Computed values

compound & symmetry & method & position of the strongest Raman peak [1/cm] & percentage contribution of the strongest mode to the total integrated Raman intensity & absolute Raman efficiency of the dominant peak [×10⁻⁹ per cm per sr] & Raman efficiency (total) [×10⁻⁹ per cm per sr] & average electronic dielectric constant & experiment \\
\hline
3R-molybdenum sulfide selenide & R3m & r2SCAN+rVV10 and r2SCAN & 298 & 67 & 3800 & 5600 & 12.59 & - \\
MgZn$_{7}$O$_{8}$ & Cm & r²SCAN & 97 & 17 & 10 & 60 & 4.06 & - \\
Ruddlesden–Popper Sr$_{4}$Ti$_{3}$O$_{10}$ & - & r²SCAN & 625 & 34 & 150 & 450 & 5.09 & electronic permittivity = 4.7 (powder, infrared reflectivity fit) \\
W$_{3}$Se$_{2}$S$_{4}$ & P3m1 & r2SCAN+rVV10 and r2SCAN & 350 & 44 & 1600 & 3700 & 10.60 & - \\
Ag$_{2}$BeGeO$_{4}$ & I$\bar{4}$ & r²SCAN & 809 & 59 & 310 & 520 & 4.34 & - \\
Pr$_{4}$O$_{4}$Se$_{3}$ & Amm2 & r²SCAN & 212 & 76 & 160000 & 210000 & 7.17 & - \\
cesium dihydrogen arsenate & Fdd2 & r²SCAN & 824 & 25 & 82 & 330 & 2.41 & - \\
SrCa$_{2}$(TeO$_{3}$)$_{3}$ & P2$_{1}$ & r²SCAN & 802 & 23 & 180 & 790 & 3.22 & - \\
Sr$_{7}$Zr(BO$_{3}$)$_{6}$ & R$\bar{3}$ & r²SCAN & 283 & 13 & 21 & 160 & 3.00 & - \\
RbBaTaS$_{4}$ & Pnma & r2SCAN+rVV10 and r2SCAN & 469 & 33 & 760 & 2300 & 4.40 & - \\
tetragonal PbTiO3 & P4mm & r²SCAN & 249 & 22 & 830 & 3800 & 5.94 & electronic permittivity = 6.25 \\
CaZnOS & P63mc & r²SCAN & 117 & 19 & 43 & 220 & 4.44 & - \\
MgCd$_{4}$Te$_{5}$ & R3m & r2SCAN+rVV10 and r2SCAN & 57 & 25 & 87 & 350 & 6.89 & - \\
YAlCO & P6$_{3}$mc & r²SCAN & 312 & 50 & 390 & 780 & 6.73 & - \\
hafnium carbodiimide & Pbcn & r²SCAN & 2120 & 20 & 580 & 2900 & 4.11 & - \\
BaGeSe$_{2}$ & Pmc2$_{1}$ & r2SCAN+rVV10 and r2SCAN & 97 & 65 & 18000 & 29000 & 8.36 & - \\
alpha-quartz SiO2 & P3221 & r²SCAN & 463 & 49 & 34 & 70 & 2.38 & electronic permittivity = 2.4 (α-quartz) \\
tellurium dioxide & C2/c & r2SCAN+rVV10 and r2SCAN & 230 & 35 & 900 & 2600 & 4.49 & TeO2 (alpha, tetragonal paratellurite, P41212): electronic permittivity = 5.38 (single crystal, along c, 300 K, FT-IR reflectance) \\
Pb$_{3}$Zr$_{2}$TiO$_{9}$ & Cm & r²SCAN & 598 & 12 & 210 & 1800 & 5.65 & - \\
La3AgSiS7 & P63 & r²SCAN & 392 & 20 & 290 & 1400 & 6.49 & - \\
lanthanum oxyselenide & P$\bar{3}$m1 & r²SCAN & 332 & 46 & 280 & 600 & 5.16 & - \\
ferroelectric sodium nitrite & - & r²SCAN & 139 & 48 & 82 & 170 & 2.19 & - \\
LiSr$_{3}$Be$_{3}$(BO$_{3}$)$_{3}$F$_{4}$ & R3m & r²SCAN & 991 & 19 & 7.1 & 38 & 2.50 & - \\
Mg$_{4}$CdSe$_{5}$ & P3m1 & r2SCAN+rVV10 and r2SCAN & 175 & 15 & 12 & 78 & 4.60 & - \\